monoclinic Na₂HOCl (space group P2₁/m) was studied in DFT-LDA, where its volume equals 14 Å³/atom.

trigonal CsTiO₆I (space group P312) was studied in r2SCAN+D3(BJ), where its volume equals 17 Å³/atom.

Within PET-OMat-S (machine-learned potential), triclinic YZr₄O₉ (space group P1) is found to have a volume of 12 Å³/atom.

monoclinic Y₃Sc₂InN₆ (space group C2/m) was studied in hybrid DFT (HSE06), where its volume equals 13 Å³/atom.

tetragonal VP (space group I4₁md) was studied in DFT (r2SCAN), where its volume equals 13 Å³/atom. When VP (P63/mmc) is measured, the volume is 13.62 Å³/atom (diffraction).

orthorhombic SnCd₂ZnO₄ (space group Imma) was studied in hybrid DFT (HSE06), where its volume equals 13 Å³/atom.

Within MACE-MPA-0 (machine-learned potential), monoclinic ordered Cs₀.₂₅Rb₀.₇₅O (space group C2) is found to have a volume of 25 Å³/atom.

monoclinic InGa₂P₂Sb (space group Cm) was studied in SOGGA, where its volume equals 24 Å³/atom.

Within DFT (PBEsol), trigonal AgAlTe₂ (space group P3m1) is found to have a volume of 26 Å³/atom. Measurements on AgAlTe2 (I-42d) find a volume of 29.31 Å³/atom (diffraction).

La4RuIrAg2 (space group Pm) was studied in DFT (PBEsol), where its volume equals 25 Å³/atom.

hexagonal SrCuGe (space group P6₃/mmc) ((112̄0) biaxial strain, ε = -0.8%) was studied in r2SCAN+D3(BJ)-ATM, where its volume equals 23 Å³/atom.

Within SCAN, SnSi5 (space group P3m1) (+1.5% biaxial strain in the (0001) plane) is found to have a volume of 23 Å³/atom.